- beta-Ge3N4 in P63/m, +1.6% uniaxial strain along [0001]: HSE06@PBE calculated energy band gap 3.2 eV
- AlB<sub>5</sub>P<sub>6</sub> in Amm2: GFN1-xTB (tight binding) V/N 18 A^3/atom
- InGaNAs in R3m: DFT (PBE) V/N 20 A^3/atom
- tetragonal scheelite NaO<sub>4</sub>I, at 12 GPa: DFT (PBE) V/N 12 A^3/atom; vs expt.: NaO4I (I41/a) at ambient pressure: volume 14.18 Å³/atom (diffraction)
- HfTi<sub>6</sub>C<sub>2</sub>N<sub>5</sub> in R3m, -2.4% biaxial strain in the (0001) plane: DFT (PBEsol) mean density of states in a window of roughly ±0.4 eV centred on E<sub>F</sub> 0.316 states/eV per atom, elastic strain energy 20.66 meV per atom, mean in-plane stress σ<sub>∥</sub> (positive = tensile) -14.49 GPa
- Hf<sub>2</sub>VCN<sub>2</sub> in P-3m1: SevenNet-0 (machine-learned potential) elastic stiffness constant C<sub>44</sub> 65.08 GPa, Poisson's ratio from the Hill-averaged bulk and shear moduli 0.394, longitudinal wave velocity of the polycrystalline aggregate 5.784 km s⁻¹, transverse wave speed c<sub>T</sub> in a polycrystalline solid 2.421 km s⁻¹, Debye temperature from elastic constants 365.2 K
- Pb2HfTiO6 in Pmm2, +1% biaxial strain in the (100) plane, other dimensions held: SevenNet-0+D3(BJ) (machine-learned potential) elastic strain energy 2.250 meV per atom, mean in-plane stress σ<sub>∥</sub> (positive = tensile) 2.546 GPa
- Ta<sub>5</sub>NbN<sub>3</sub> in Cm, +1% biaxial strain in the (001) plane: DFT (PBE) mean density of states in a window of roughly ±0.2 eV centred on E<sub>F</sub> 0.353 states/eV per atom, elastic strain energy 3.963 meV per atom, mean in-plane stress σ<sub>∥</sub> (positive = tensile) 4.703 GPa
- Co<sub>3</sub>NiGe<sub>2</sub> in Pm, +3% shear strain between [100] and [010]: vdW-DF-cx mean density of states in a window of roughly ±0.4 eV centred on E<sub>F</sub> 1.000 states/eV per atom, DOS spin polarization near E<sub>F</sub> -16.73 %, maximum site-projected spin moment 0.498 μ_B
- FeB-type TiSi in Pnma, +3% biaxial strain in the (010) plane, other dimensions held: DFT (PBEsol) calculated energy band gap 0.0 eV; vs expt.: unstrained TiSi (Pnma): band gap 0 eV (metallic, no gap)
- 2H-silicon carbide, +1.5% biaxial strain in the (0001) plane: DFT (PBE) cell parameter a 3.136 Å, c lattice constant 5.058 Å, mass density 3.091 g/cc, mean distance to the closest neighbouring atom 1.909 Å, shortest C–neighbor distance in the first coordination shell 1.909 Å, longest C bond length in the first coordination shell 1.914 Å; vs expt.: unstrained SiC (2H (wurtzite), P63mc): a = 3.08, c = 5.05 Å; unstrained SiC (α (2H), P63mc): density 3.18 g/cm³ (single crystal, whiskers)
- ordered Zr<sub>0.75</sub>Hf<sub>0.25</sub>O<sub>2</sub> in P4/mmm, at 6 GPa: GW (G₀W₀@PBE) calculated lowest direct bandgap 4.901 eV
- TiCl2, sheet, on the lattice of TiS2: DFT (r2SCAN) WF 3.9 eV
- LiVTe<sub>2</sub> in R-3m: PET-OMat-S (machine-learned potential) (remark: without LO-TO splitting) highest phonon wavenumber at q = 0 (without LO–TO splitting) 209 cm-1
- ScAlO3 in R3m: DFT (PBEsol) average electron effective mass 1.54 m0
- ordered In<sub>0.5</sub>Ga<sub>0.5</sub>N in P-4m2: GW (G₀W₀@PBE) calculated lowest direct bandgap 0.700 eV; vs expt.: In0.5Ga0.5N (alloy, wurtzite, P63mc): band gap 1.75 eV (film, 295 K, optical absorption)